DFT results

| Compound | Symmetry | Theory | Remark | Result | experiment |
|---|---|---|---|---|---|
| Sc2YTe | Cmcm | r²SCAN+rVV10 | the magnetic order is undecided | largest atomic magnetic moment 0.20 μ_B; magnetization 0.11 T; magnitude of the spin polarisation P at the Fermi energy 6 % | - |
| FeMg3O4 | Pm-3m | r²SCAN+U | the magnetic order is undecided | largest atomic magnetic moment 3.40 μ_B; magnetization 0.00 T | - |
| Co4Fe3Si | R-3m | r2SCAN | - | largest atomic magnetic moment 3.16 μ_B; magnetization 2.03 T; magnitude of the spin polarisation P at the Fermi energy 18 %; magnetic energy difference ΔE = E_other − EFM (lowest-energy other order) 84 meV per magnetic atom | - |
| antiperovskite Fe3RhN | Pm-3m | r2SCAN | - | largest atomic magnetic moment 2.74 μ_B; magnetization 1.98 T; magnitude of the spin polarisation P at the Fermi energy 78 %; magnetic energy difference ΔE = E_other − EFM (lowest-energy other order) 116 meV per magnetic atom | net moment 1.66 μB/atom (from the saturation magnetisation) |
| CrTaB4 | P6/mmm | r2SCAN | - | largest atomic magnetic moment 2.45 μ_B; magnetization 0.00 T; magnitude of the spin polarisation P at the Fermi energy 0.00 %; magnetic energy difference ΔE = E_other − EFM (lowest-energy other order) -34 meV per magnetic atom | - |
| VCa2O3 | P-3m1 | r²SCAN+U | - | largest atomic magnetic moment 2.22 μ_B; magnetization 0.00 T; magnetic energy difference ΔE = E_other − EFM (lowest-energy other order) -101 meV per magnetic atom | - |
| Ir5Co4 | Immm | r2SCAN | - | largest atomic magnetic moment 1.91 μ_B; magnetization 0.00 T; magnitude of the spin polarisation P at the Fermi energy 0.00 %; magnetic energy difference ΔE = E_other − EFM (lowest-energy other order) -27 meV per magnetic atom | - |
| Ni5Li2Si | P4/mmm | r2SCAN | the magnetic order is undecided | largest atomic magnetic moment 0.55 μ_B; magnetization 0.00 T; magnitude of the spin polarisation P at the Fermi energy 0.00 %; magnetic energy difference ΔE = E_other − EFM (lowest-energy other order) -2 meV per magnetic atom | - |
| Ni7Ge | Fm-3m | r2SCAN | - | largest atomic magnetic moment 0.88 μ_B; magnetization 0.51 T; magnitude of the spin polarisation P at the Fermi energy 68 %; magnetic energy difference ΔE = E_other − EFM (lowest-energy other order) 33 meV per magnetic atom | - |
| KSrN4 | C2/m | r²SCAN+rVV10 | - | largest atomic magnetic moment 0.16 μ_B; magnetization 0.00 T; magnitude of the spin polarisation P at the Fermi energy 0.00 %; magnetic energy difference ΔE = E_other − EFM (lowest-energy other order) -24 meV per magnetic atom | - |
| CuTm2O4 | Cmce | r²SCAN+U | 4f moments left out | largest atomic magnetic moment 0.58 μ_B; magnetization 0.00 T; magnetic energy difference ΔE = E_other − EFM (lowest-energy other order) -155 meV per magnetic atom | - |
| Fe4TbSi2 | Pnnm | r2SCAN | 4f moments left out | largest atomic magnetic moment 2.59 μ_B; magnetization 1.07 T; magnitude of the spin polarisation P at the Fermi energy 22 %; magnetic energy difference ΔE = E_other − EFM (lowest-energy other order) 8 meV per magnetic atom | - |
| Co3Cr4P6O24 | P-1 | r²SCAN+rVV10 | - | largest atomic magnetic moment 2.57 μ_B; magnetization 0.00 T; magnetic energy difference ΔE = E_other − EFM (lowest-energy other order) -11 meV per magnetic atom | - |
| Co6Si2B | P-62m | r2SCAN | - | largest atomic magnetic moment 1.47 μ_B; magnetization 0.00 T; magnitude of the spin polarisation P at the Fermi energy 0.00 %; magnetic energy difference ΔE = E_other − EFM (lowest-energy other order) -7 meV per magnetic atom | - |
| V3Ti | P4/nmm | r2SCAN | - | largest atomic magnetic moment 1.72 μ_B; magnetization 0.00 T; magnitude of the spin polarisation P at the Fermi energy 0.00 %; magnetic energy difference ΔE = E_other − EFM (lowest-energy other order) -62 meV per magnetic atom | - |
| AlNiTa | Amm2 | r2SCAN | the magnetic order is undecided | largest atomic magnetic moment 0.43 μ_B; magnetization 0.00 T; magnitude of the spin polarisation P at the Fermi energy 0.00 %; magnetic energy difference ΔE = E_other − EFM (lowest-energy other order) 0.0 meV per magnetic atom | - |